Within PBEsol+D3(BJ), cubic AgSnSb (F-43m) (uniaxial [001] strain of +0.75%) (remark: without LO-TO splitting) is found to have a top optical phonon of 124 cm-1.
rhombohedral NiF3 (R-3c) was studied in DFT-PBEsol (remark: without LO-TO splitting), where its top optical phonon equals 560 cm-1.
Within HSE06+D3(BJ), rhombohedral CO2 (R-3c) (under an applied pressure of 1 GPa) (remark: without LO-TO splitting) is found to have a top optical phonon of 2452 cm-1. Measurements on CO2 (alpha-CO2 (cubic), Pa-3) find a highest zone-centre phonon of 2344 cm⁻¹ (film, 65 K, infrared transmission spectroscopy).
Within DFT-r2SCAN, tetragonal Na2TlNbO4 (I-42m) (-3% biaxial strain parallel to (001)) (remark: without LO-TO splitting) is found to have a top optical phonon of 814 cm-1.
Within PET-MAD-S 1.6 (machine-learned potential), rhombohedral SrIrCuZn (R3m) (under uniaxial strain of -1.5% in the [1-100] direction, other dimensions fixed) (remark: without LO-TO splitting) is found to have a top optical phonon of 250 cm-1.
Within DFT-r2SCAN, rhombohedral GeSi11C2 (R3m) (uniaxial [0001] strain of -1.6%) (remark: without LO-TO splitting) is found to have a top optical phonon of 755 cm-1.
Within DFT-PBEsol, tetragonal ScZrN2 (P4/mmm) (uniaxial [110] strain of -0.5%) (remark: without LO-TO splitting) is found to have a top optical phonon of 524 cm-1.
Ru2Al3 (I4/mmm) (+1% uniaxial strain along [100]) was studied in DFT-PBEsol (remark: without LO-TO splitting), where its top optical phonon equals 413 cm-1.